Calculated properties

8H-silicon carbide, uniaxially strained by +1.5% along [11-20] by optB88-vdW → calculated smallest direct gap 2.980 eV [experiment: unstrained SiC (cubic, F-43m): smallest direct gap = 6.0 eV (300 K)]
titanium (P6/mmm, No. 191), -1.6% biaxial strain parallel to (11-20) by MACE-MPA-0 (machine-learned potential) → volume 17 Å³ per atom [experiment: unstrained Ti (P63/mmc): volume = 17.64 Å³/atom (diffraction)]
Si (C2/m), +3.6% uniaxial strain along [100] by DFT (PBEsol) → volume 21 Å³ per atom [experiment: unstrained Si (Fd-3m): volume = 20.02 Å³/atom (diffraction)]
zincblende indium(III) phosphide, +1.2% biaxial strain parallel to (110) by PET-MAD-S 1.6 (machine-learned potential) → volume 26 Å³ per atom [experiment: unstrained InP (F-43m): volume = 25.03 Å³/atom (diffraction)]
WMoS4, sheet by DFT (PBE) → ionization potential 5.8 eV
YGaN2 (R-3m, No. 166) by TPSS → calculated smallest direct gap 1.750 eV
ZnGePAs (I2_12_12_1, No. 24), uniaxially strained by -2% along [010] by DFT (PBE) → volume 22 Å³ per atom
NaLiTa2O6 (R3) by MACE-MPA-0 (machine-learned potential) (remark: without LO-TO splitting) → top optical phonon 917 cm⁻¹
Zr4Cr3N7 (C2/m, No. 12) by HSE06 hybrid DFT → calculated band gap 0.0 eV
BaAlSiH (P3m1, No. 156), -2.4% biaxial strain parallel to (0001), zero out-of-plane strain by DFT (PBE) (remark: without LO-TO splitting) → top optical phonon 1277 cm⁻¹
AlBN2 (P3m1, No. 156), +2% biaxial strain parallel to (0001), zero out-of-plane strain by GW (G0W0 from PBE) → calculated band gap 5.8 eV
CdHgZnSe3 (Imm2, No. 44), uniaxially strained by -0.75% along [100] by Stillinger-Weber (force field) → energy relative to the unstrained cell 0.349 meV/atom, uniaxial stress, positive in tension -0.572 GPa
Hf3Mn2Ga3 (P6_3/mcm, No. 193) by DFT (PBE) → energy of formation -0.3 eV per atom
rhombohedral perovskite LAO, [11-20] axis strained by +2.25%, remaining dimensions unchanged by DFT (PBE) (remark: doubtful) → hole mass (harmonic mean over directions) 1.074 m_e
Cu (Fm-3m) by DFT (PBEsol) → elastic constant C44 91.64 GPa [experiment: C44 = 75 GPa (from elastic measurements)]
InGaP2 (P-4m2, No. 115), using the InGaAs2 cell parameters by DFT (PBEsol) → calculated smallest direct gap 0.226 eV [experiment: unstrained InGaP2 (alloy, F-43m): band gap = 1.9 eV (295 K)]
NaYZr2O6 (Amm2, No. 38), Amm2 starting geometry by mBJ → calculated band gap 4.8 eV
NaIn (Fd-3m, No. 227) by DFT (PBE) → density of states within about 0.2 eV of the Fermi level 0.270 states/eV per atom, mean Fermi velocity 7.446 10⁵ m/s
In4BP5 (Cm, No. 8), -2% biaxial strain parallel to (001) by GFN1-xTB (tight binding) → energy relative to the unstrained cell 6.138 meV/atom, mean in-plane stress, positive in tension -2.136 GPa
ZrSi3O8 (Fmm2) by SevenNet-l3i5 (machine-learned potential) → energy of formation -2.9 eV per atom
B2 LaZn by DFT (PBEsol) → volume 25 Å³ per atom [experiment: volume = 26.37 Å³/atom (diffraction)]
C1b MnPtSn by DFT (PBEsol) → net moment 1.2 μB per atom [experiment: saturation moment per atom = 1.17 μB (C1b)]
Sn2Si6C5Ge3 (P3m1, No. 156), sheared by +1.5% between the [1-100] and [0001] axes by rev-vdW-DF2 → mean distance to the nearest neighbour 2.064 Å, shortest distance from Si to its first shell of neighbours 1.901 Å, longest distance from Si to its first shell of neighbours 2.437 Å
Al4AsN3 (P-43m, No. 215) by DFT (PBEsol) → density 3.590 g/cm³, mean distance to the nearest neighbour 2.009 Å, lattice constant a 4.703 Å, mean distance from the N site to its 4 nearest neighbours 1.974 Å